Calculated properties

FeSn2 (space group I4/mcm), spins ferromagnetic; WC; magnetization M: 0.45 μ_B/atom
RbAuSe (space group No. 63), strained +4.5% in shear between [001] and [010]; PBEsol; calculated E$_g$: 1.64 eV
moissanite-6H (carborundum), initial space group P63mc, form 2; GW (G₀W₀@PBE); calculated E$_g$: 2.87 eV; vs observed: band gap = 2.86 eV (α (mainly 6H), 298 K)
t-elemental selenium; LDA; conduction-band effective mass: 0.08 m_0
rock-salt GaP (space group Fm-3m), at 1.5 GPa; HSE06; calculated E$_g$: 0.00 eV; vs observed: GaP (sphalerite, F-43m) at ambient pressure: band gap = 2.24 eV (298 K)
PbSiGe$_2$ (space group No. 160); PBEsol; DOS within ~0.2 eV of E$_F$: 0.161 states/eV per atom; average Fermi velocity: 6.110 10⁵ m/s
Ba$_2$OBr$_2$ (space group No. 65); MACE-MPA-0+D3(BJ) (machine-learned potential); heat of formation: -2.54 eV/atom
HgAlInO$_2$Se$_2$ (space group No. 5); SevenNet-l3i5 (machine-learned potential); lowest ω$_{opt}$(Γ) (< 0 if imaginary): -29.30 cm⁻¹
TaGe (space group No. 225), cell parameters taken from HfGe; r2SCAN (remark: doubtful); average Fermi velocity: 5.804 10⁵ m/s
Tl2FBr (space group P4/mmm); LDA; conduction-band effective mass: 0.35 m_0
Pb$_2$GeSn (space group No. 156); PBE; calculated density: 6.847 g/cc; nearest-neighbor distance averaged over all atoms: 2.835 Å; a-axis length: 4.670 Å; cell parameter along the c axis: 15.55 Å; average Pb-site bond length (4 nearest neighbors): 2.904 Å
Y$_2$Sc$_5$N$_7$ (space group No. 166); r2SCAN; a-axis length: 3.270 Å; cell parameter along the c axis: 56.06 Å; calculated density: 4.803 g/cc; nearest-neighbor distance averaged over all atoms: 2.299 Å; minimum first-shell distance around N: 2.285 Å; d$_{max}$ from N to its first coordination shell: 2.380 Å
Tb$_2$Mn$_3$Ni$_9$As$_7$ (space group No. 174); PBE; heat of formation: -0.56 eV/atom
CuAl (space group No. 221); r2SCAN; average volume per atom: 12.9 A^3/atom; vs observed: CuAl (C2/m): volume = 14.03 Å³/atom (diffraction)
scandium orthotantalate (space group No. 36); PBEsol; average volume per atom: 12.6 A^3/atom
GeZrO$_3$ (space group No. 38); PBEsol; directionally averaged hole effective mass (harmonic mean): 0.774 m_0
indium(II) sulfide (space group No. 140), under uniaxial strain of -0.75% in the [110] direction; PET-MAD-S 1.6 (machine-learned potential); average volume per atom: 25.5 A^3/atom; vs observed: unstrained InS (Pnnm): volume = 23.29 Å³/atom (diffraction)
Ti$_2$N$_2$O (space group No. 36), -2% isotropic strain within the (100) plane; PBE0; calculated E$_g$: 4.07 eV
ScCu$_2$InO$_4$ (space group No. 12); PBE; calculated E$_g$: 1.07 eV
Ru$_2$Co$_2$Zn$_2$SiGe (space group No. 115); PET-OMat-S (machine-learned potential); average volume per atom: 12.5 A^3/atom
MoSSe, two-dimensional crystal, in-plane uniaxial ε = +1.5%, ⊥ shortest lattice translation; GFN1-xTB (tight binding); conduction-band effective mass: 0.56 m_0
SnSiO$_4$ (space group No. 5), +2% isotropic strain within the (010) plane; LDA; average volume per atom: 17.8 A^3/atom
InAlO$_3$ (space group No. 221); PBE; DOS within ~0.2 eV of E$_F$: 0.245 states/eV per atom
ScBP$_2$ (space group No. 164); PBEsol; heat of formation: -0.48 eV/atom